Simulation summary

Mg₂Zn₂SeTe₃ (space group #6) was studied in GLLB-SC, where its mean electron effective mass equals 0.14 m_e.

WMoSSe₃ (space group #156) was studied in GFN1-xTB (tight binding) (remark: doubtful: it relaxed to a cell whose proportions differ from the given one's by over 8%), where its calculated band gap equals 0.85 eV.

Within GFN1-xTB (tight binding), B3AlN2As2 (space group P3m1) is found to have a volume of 11.1 Å³/atom.

Ba₃Hf₃Al₂ (space group #115) (at 3 GPa) was studied in GGA-PBEsol, where its density of states within about 0.2 eV of the Fermi level equals 1.203 states/eV per atom.

Within GLLB-SC, Ag₆BiSbSe₆ (space group #146) is found to have a mean electron effective mass of 0.42 m_e.

Within PET-OMAD-S (machine-learned potential), MgCdZn₂Te₄ (space group #8) (+0.75% biaxial strain in the (001) plane) is found to have an energy relative to the unstrained cell of 0.621 meV/atom and a mean in-plane stress, positive in tension of 0.427 GPa.

GeBi₃InSe₇ (space group #156) was studied in r²SCAN+rVV10, where its volume equals 27.1 Å³/atom.

Ti₆BSi₂ (space group #189) was studied in r²SCAN, where its density of states at the Fermi level equals 0.526 states/eV per atom.

Within PBE+D3(BJ), SnMgO₂ (space group #99) (remark: doubtful) is found to have a hole mass (harmonic mean over directions) of 1.688 m_e.

Within GGA-PBE, Na2Ga (space group I4/mcm) is found to have a density of states within about 0.2 eV of the Fermi level of 0.409 states/eV per atom.

Within PBE+U+D3(BJ), Cu₂CdSnO₄ (space group #164) (at 4 GPa) is found to have a net magnetic moment of 0.00 μB/atom.

Within LDA, CoPt₂Ni (space group #47) (-3% biaxial strain in the (001) plane) is found to have a density of states within about 0.2 eV of the Fermi level of 1.361 states/eV per atom, a mean Fermi velocity of 2.904 10⁵ m/s, a spin polarisation near the Fermi level of -24.55 % and a largest spin moment on one atom of 1.680 μB.

Within rigid-ion Morse (force field), Ba₂TiSnO₆ (space group #123) (-0.75% biaxial strain in the (001) plane) is found to have an energy relative to the unstrained cell of 1.252 meV/atom and a mean in-plane stress, positive in tension of -2.035 GPa.

Within GGA-PBE, CaCuOS (space group #47) is found to have a mean Fermi velocity of 5.819 10⁵ m/s.

Pb₆C₅Ge (space group #156) was studied in LDA, where its volume equals 19.6 Å³/atom.

Measurements on InTe (tetragonal, I4/mcm) find an electron mass of 0.09 m_e. InTe (space group P63/mmc) was studied in PBE+D3(BJ) (remark: doubtful: the gap is so narrow that the bands may be inverted), where its mean electron effective mass equals 0.25 m_e.

Within PET-OMat-S (machine-learned potential), InBNAs (space group P3m1) is found to have an elastic constant C11 of 200.2 GPa, an elastic constant C12 of 57.13 GPa, an elastic constant C13 of 61.74 GPa, an elastic constant C33 of 191.9 GPa and an elastic constant C44 of -42.23 GPa.

Within rigid-ion Morse (force field), Sn3SiO8 (space group Pmmm) (-2% biaxial strain in the (010) plane) is found to have a volume of 10.8 Å³/atom.

HfTa2C3 (space group P-3m1) (-0.5% uniaxial strain along [1-100]) was studied in GGA-PBEsol, where its mean transverse strain equals 0.121 %.

TaRe₂ (space group #139) was studied in GGA-PBEsol, where its bulk modulus equals 331 GPa.

Sr₂BiVO₆ (space group #123) was studied in PBE+U (remark: not the ground state), where its density of states within about 0.2 eV of the Fermi level equals 0.051 states/eV per atom, its spin polarisation near the Fermi level equals 2.65 % and its largest spin moment on one atom equals 0.994 μB.

In the lab, Pd (Fm-3m) shows a longitudinal speed of sound of 4.68 km/s and a Debye temperature of 275 K (from elastic constants, elastic constants extrapolated to 0 K). In the lab, Pd (fcc, Fm-3m) shows a Poisson's ratio of 0.39 and a transverse speed of sound of 1900 m/s. Within MEAM (force field), hcp Pd (space group #194) is found to have an elastic constant C44 of 40.24 GPa, a Poisson's ratio (Hill average) of 0.376, a longitudinal speed of sound in a polycrystal of 4.700 km/s, a transverse speed of sound in a polycrystal of 2.098 km/s and an elastic Debye temperature of 287.5 K.

Experiment gives Co (P63/mmc) at ambient pressure an ordered moment of 1.71 μB (powder, for Co). hcp Co (space group P63/mmc) (at 15 GPa) was studied in r²SCAN, where its density of states within about 0.2 eV of the Fermi level equals 0.682 states/eV per atom, its spin polarisation near the Fermi level equals -67.02 % and its largest spin moment on one atom equals 1.833 μB.

KTaS₃ (space group #160) (at 4 GPa) was studied in PET-OMAD-S (machine-learned potential) (remark: doubtful), where its volume equals 21.3 Å³/atom.

Within SevenNet-0 (machine-learned potential), SrPbDySbO₆ (space group #216) is found to have a lowest optical phonon at the zone centre (negative if imaginary) of -163.9 cm⁻¹.

Within LDA+U, WVO₄ (space group #71) is found to have a calculated band gap of 0.22 eV.

rock-salt TiC (space group Fm-3m) (-1% uniaxial strain along [001]) was studied in GFN1-xTB (tight binding), where its energy relative to the unstrained cell equals 1.109 meV/atom and its uniaxial stress, positive in tension equals -3.776 GPa.

Within r²SCAN, Ga₆AsSb₅ (space group #8) (+1.5% shear strain between [001] and [010]) is found to have an energy relative to the unstrained cell of 0.514 meV/atom and a shear stress of 0.392 GPa.

Within GGA-PBEsol, PdSi (space group P213) (on the lattice of CoSi) (remark: without LO-TO splitting) is found to have a highest zone-center phonon frequency of 517 cm-1.

Sr₂ZrMnO₆ (space group #123) was studied in GGA-PBE (remark: not the ground state), where its lowest optical phonon at the zone centre (negative if imaginary) equals -317.7 cm⁻¹.

H₂ZrTeO₆ (space group #148) was studied in r²SCAN, where its volume equals 9.2 Å³/atom.

InB₂Sb₃ (space group #156) was studied in PET-OMat-S (machine-learned potential), where its volume equals 23.2 Å³/atom.